[DFT-PBE] beta-Mg2Si: bulk modulus = 55 GPa; vs expt.: bulk modulus = 55 GPa
[DFT-PBEsol] I2Mg, two-dimensional structure: ionization energy = 6.4 eV
[DFT-PBEsol] CoNiSi2 [Pmn21]: density of states within about 0.2 eV of the Fermi level = 0.319 states/eV per atom
[LAK] monoclinic Al6As3P2Sb [Cm], neutral antimony-on-phosphorus antisite defect, 36-atom cell, from the pure elements (remark: doubtful: it includes the strain energy of another functional's geometry): formation energy = 1.6 eV
[PBE+D3(BJ)] monoclinic Se4SnTi [P2_1/m], indium on the tin site, 16.7% In: lattice constant a = 8.622 Å, lattice constant b = 3.678 Å, lattice constant c = 8.852 Å, mean distance from the doped site to its 6 nearest neighbours = 2.747 Å, change in volume per atom = -0.738 %
[DFT-PBEsol] (010)-oriented monoclinic HfMoO5 surface [Cm], 7.7 Å film: ionization energy = 7.1 eV
[DFT (LDA)] cubic CFe8Sn3Ti4 [Pm-3m]: density = 8.709 g/cm³, mean distance to the nearest neighbour = 2.419 Å, lattice constant a = 5.768 Å, mean distance from Sn to its 8 nearest neighbours = 2.555 Å, mean distance from C to its 8 nearest neighbours = 2.338 Å
[DFT-PBE] ScAg2 [I4/mmm], (001) surface, 4.5 Å film: surface energy = 1.1 J/m²
[HSE06@PBE] (010)-oriented monoclinic N2SiSr surface [P2_1/c], 7.3 Å film: ionization energy = 4.4 eV
[revPBE] (110)-oriented orthorhombic Ba2BiIn surface [Amm2], 3.6 Å film (remark: doubtful: it includes the strain energy of another functional's geometry): surface energy = 0.3 J/m²
[DFT-PBE] (110)-oriented tetragonal PTa surface [I4_1md], 8.3 Å film: work function = 4.0 eV
[DFT-PBEsol] MnRh, (110)-oriented film, about 8 Å thick, with Re for the outermost Mn: mean distance to the nearest neighbour = 2.576 Å, height between the outermost atoms = 7.127 Å, distance from a replaced site to the nearest atom of the rest of the film = 2.575 Å